Computed values

At the DFT-r2SCAN level, a (21-30) slab of LuCuO2 (P63/mmc, No. 194) shows a surface energy of 1.12 J/m².
At the DFT-r2SCAN level, InSb2Te4 (R-3m, No. 166) shows a density of 6.28 g/cm³, an energy above competing phases of 51 meV/atom, a cohesive energy of 2.55 eV/atom and a states at Fermi level of 0.46 per eV per atom.
According to DFT-r2SCAN, NiCu3 (Pm-3m, No. 221) has a product of λ and the phonons' mean square energy of 51.1 meV² and a logarithmic mean energy of the phonons that couple in r2SCAN, with any correction for spin-orbit coupling of 18.3 meV.
At the HSE06, with r2SCAN's spin-orbit correction level, InSe3 (P1, No. 1) shows a calculated band gap in the photodiode of 1.39 eV.
According to DFT-r2SCAN, Y3GaO6 (Cmc21, No. 36) has a calculated Kane energy of the transition across the least direct gap of 0.97 eV.
At the Ziman's formula (on r2SCAN's electron-phonon coupling, with PBEsol's spin-orbit correction) level, HfNbInC (P-3m1) shows a rise of the phonon-limited resistivity with temperature at 300 K in r2SCAN, with any correction for spin-orbit coupling of 0.388 % per K.
According to DFT-HSE06, holmium scandium oxide (HoScO3) (Pnma, No. 62) (remark: 4f levels left out) has a calculated least direct gap of 6.40 eV. When HoScO3 (Pnma) is measured, the band gap is 5.95 eV (film, ellipsometry).
According to vdW-DF-cx, Bi3Sb (R3m) has a net moment of 0.00 μB per atom.